Computed values

formula	symmetry	system	functional	remark	result	experiment
monoclinic CaMn3(P2O7)2	P21/c	-	r²SCAN+U	-	elastic shear modulus 43 GPa; modulus of elasticity 111 GPa	-
Y2TeS2	Immm	-	r²SCAN+rVV10	-	net spin moment 0.00 μB per atom	-
Pb	Fm-3m	-	DFT (PBEsol)	-	bulk elastic modulus 47 GPa	bulk modulus = 43 GPa (fcc)
ScPd2Si	Pnma	-	DFT (r2SCAN)	-	D_calc 7.40 g/cm^3; formation energy with respect to competing phases -7 meV/atom; cohesive energy per atom 5.18 eV per atom; total density of states (TDOS) at EF 0.41 per eV per atom	-
cubic MgTe (magnesium telluride)	Fm-3m	-	r²SCAN+rVV10	-	average volume per atom 26.0 Å³ per atom	MgTe (P63mc): volume = 33.00 Å³/atom (diffraction)
orthorhombic Ag2O3 (disilver trioxide)	Fdd2	-	the study of doping limits (r²SCAN, against HSE06's band edges)	-	CBM energy minus n-type Fermi-level pinning energy -1.31 eV; p-type Fermi level limit above Ev 0.69 eV	-
monoclinic ZnMnSi2O6	P21/c	-	r²SCAN+U	-	average volume per atom 11.0 Å³ per atom	-
tetragonal Ag2ZnSiTe4	I-4	-	an optimally tuned hybrid with spin-orbit coupling	-	calculated band gap Eg 1.57 eV	-
TlI-type tin(II) sulfide	-	start: HSE06	GW (G0W0 from HSE06)	-	calculated band gap Eg 0.52 eV	SnS (orthorhombic): band gap = 1.09 eV (indirect, bulk)
rhombohedral SrCu2Ga	R-3m	-	r²SCAN+rVV10	-	D_calc 5.78 g/cm^3; formation energy with respect to competing phases -9 meV/atom; cohesive energy per atom 3.57 eV per atom; total density of states (TDOS) at EF 0.45 per eV per atom	-
Rb7Na4AgCe4F24	P1	-	r²SCAN+U	-	E_form -3.43 eV per atom	-
zinc silicate phase IV	-	N interstitial	the study of a defect (r²SCAN, against HSE06's band edges)	-	E_f(defect) at EF = (EV + EC)/2 for the most favorable chemical potentials 4.93 eV; interstitial formation energy at mid-gap (elemental reference) 3.90 eV	-
ScRhGe	P-62m	-	DFT (r2SCAN)	-	E_form -1.06 eV per atom	-
calcite-type indium orthoborate	R-3c	-	r²SCAN+rVV10, without spin-orbit coupling, over all directions	-	electron band mass 0.45 mₑ	-
CdWN2	P63mc	-	r²SCAN+rVV10	-	bulk elastic modulus 212 GPa	-
chalcopyrite MgSiAs2	I-42d	-	a search for surface states (r²SCAN+rVV10)	may differ on a face or cut of like energy	calculated extent of unoccupied surface states into the band gap 0.38 eV; calculated extent of occupied surface states into the band gap 0.00 eV; calculated combined extension of occupied and unoccupied surface states into the gap 0.38 eV	-